First-principles data

Calculations on a sheet of β-GaSe (P63/mmc) (3 layers) with PBE0@PBE yield a calculated smallest direct gap of 2.716 eV. Experimentally, bulk GaSe (P63/mmc) has a smallest direct gap of 1.97 eV (powder, diffuse reflectance).

With GGA-PBE, we obtain for a (001) slab of CoFe (Imma, #74) (12.1 Å slab) a density of states N(E) averaged over approximately EF ± 0.2 eV of 0.760 states/eV per atom, a spin polarisation near the Fermi level of -58.05 % and a max. atomic spin moment ms of 2.884 μB.

With GGA-PBE, we obtain for Zn substituting for Si (next to 4 Co) in Co2NiSi6 (P-3m1) (1 in 24) a density of states N(E) averaged over approximately EF ± 0.4 eV of 0.293 states/eV per atom.

Calculations on a (0001) slab of LiFe6Ge4 (R-3m, #166) (12.7 Å slab) with GGA-PBEsol (remark: not the ground state) yield a magnetic moment per atom of 0.91 μB/atom.

Calculations on a (110) slab of RuFeCoSi (F-43m, #216) (6.0 Å slab) with DFT-LDA yield a specific surface energy of 2.48 J m⁻².

Calculations on a (001) slab of PbSe (thickness of about 9 Å, with substitution of the outermost Pb by Ba) with MS2 yield an E_vac − E_VBM of 3.68 eV.

Calculations on a (111) slab of fcc Ag (16.8 Å slab) with GGA-PBE yield a work function φ of 4.44 eV. Experiment gives the (111) surface of Ag (Fm-3m) a work function of 4.48 eV ((111) face).

Calculations on CoCu5S8 (R-3m, #166) with SevenNet-0 (machine-learned potential) yield an E_form of -0.12 eV atom⁻¹.

Calculations on the (0001) surface of CaMg2Sb2 (P-3m1) (14.9 Å film) with GGA-PBEsol yield an E_vac − E_VBM of 3.91 eV.

With GGA-PBE, we obtain for InSb3Te6 (Cm) (remark: doubtful) a density of states N(E) averaged over approximately EF ± 0.2 eV of 0.086 states/eV per atom.

Calculations on Al_{Si} (next to 1 Ge and 3 Sn) in ordered Si0.5Ge0.25Sn0.25 (R3m, #160) (1-in-14 replacement) with DFT-LDA yield a calculated energy gap between occupied and unoccupied states of 0.000 eV.

With GGA-PBEsol, we obtain for a (100) film of SnGeO4 (about 10 Å thick ({110} on the underlying tetragonal axes), with Te for the outermost O) a mean nearest-neighbour distance of 2.045 Å, a z_max − z_min of the atomic positions of 11.55 Å and a separation between a replacement atom and the closest atom in the rest of the thin film of 2.878 Å.

Calculations on the (11-20) surface of GaAl3Sb4 (R3m) (4.4 Å film) with BLYP+D3 yield an electron affinity χ of 3.13 eV.

Calculations on Hf4Zr3IrSi8 (Pm, #6) with AM05 (remark: doubtful: it includes the strain energy of another functional's geometry) yield an E_form of -0.85 eV atom⁻¹.

With GGA-PBEsol, we obtain for rock-salt KCl (Fm-3m, #225) a static relative permittivity of 5.2. In the lab, KCl (Fm-3m) shows a static permittivity of 4.68 (temperature doubtful, printed as about 20 K).

Calculations on a sheet of PbHgTe2 (R3m) (3 layers) with r2SCAN+D3(BJ) (remark: doubtful) yield an electron affinity χ of 4.75 eV.

Calculations on a (110) slab of CoNiCu (Imm2, #44) (10.1 Å slab) with r²SCAN yield a magnetic moment per atom of 0.82 μB/atom.

With PBE+D3(BJ), we obtain for PbSiN2 (P3m1, #156) a directional harmonic mean hole mass ⟨1/mh*⟩⁻¹ of 0.439 m₀.

Calculations on anticotunnite Na2S with HSE06@PBE yield a calculated smallest direct gap of 3.229 eV.

Calculations on the (11-20) surface of hcp Re (P63/mmc) (11.0 Å film) with GGA-PBEsol yield a work function φ of 4.56 eV. In the lab, it shows a work function of 5.08 eV (single crystal, (11-20) face, clean surface, field emission).

With PET-OMat-S+D3(BJ) (machine-learned potential), we obtain for neutral V_{Al} in B3 AlP (Al-rich case, periodic cell with 32 atoms) a formation energy E_f of 5.41 eV.

Calculations on the (010) surface of ZrHfO4 (P21/m) (6.9 Å film) with PET-MAD-S 1.6+D3(BJ) (machine-learned potential) yield a specific surface energy of 1.74 J m⁻².

Calculations on a 2D sheet of SnPtS2Se2 (Pm, #6) (2 layers thick) with GGA-PBEsol (remark: doubtful: it includes the strain energy of another functional's geometry) yield a cleavage energy Ecl of 0.15 J m⁻².

With GGA-PBEsol, we obtain for a (11-20) slab of AlBN2 (P3m1, #156) (5.7 Å slab) a specific surface energy of 0.86 J m⁻².

With PET-MAD-S 1.6 (machine-learned potential), we obtain for neutral V_{Bi} in BiTaS4 (Cm, #8) (36-atom host supercell, chemical potentials taken from the elemental phases) (remark: doubtful: it includes the strain energy of another functional's geometry) a formation energy E_f of 1.46 eV.

Calculations on neutral Ir_{Hf} in L12 HfIr3 (32-atom supercell) with GGA-PBE yield a density of states N(E) averaged over approximately EF ± 0.4 eV of 0.696 states/eV per atom.

With GGA-PBEsol, we obtain for F_{O} in BVO4 (I-4, #82) (1-in-16 replacement) (remark: doubtful) a max. atomic spin moment ms of 0.622 μB.

Calculations on a sheet of Bi2Te3 (R-3m) (2 layers) with PBE+D3(BJ) yield an electron affinity χ of 4.40 eV. As measured, Bi2Te3 (R-3m) has an electron affinity of 5.2 eV.

With r2SCAN+rVV10, we obtain for neutral V_{C} (next to 4 Ta and 2 Ti) in TaTiC2 (P4/mmm, #123) (32-atom supercell) a density of states N(E) averaged over approximately EF ± 0.4 eV of 0.272 states/eV per atom.

Calculations on the (010) surface of CdZn2Se3 (Imm2) (18.7 Å film) with PBE0@PBE yield a calculated electronic band gap of 2.69 eV.

With GGA-PBE, we obtain for a (010) slab of TaVH (Fdd2, #43) (6.8 Å slab) a film thickness t from the outermost nuclear positions of 6.288 Å and a minimum interatomic distance of 1.746 Å.

Calculations on neutral V_{Ag} in laffittite (AgHgAsS3) (36-atom supercell) with r²SCAN yield a mean outward relaxation of the nearest neighbours around the defect of 0.127 Å and a largest atomic shift in the host crystal of 0.577 Å.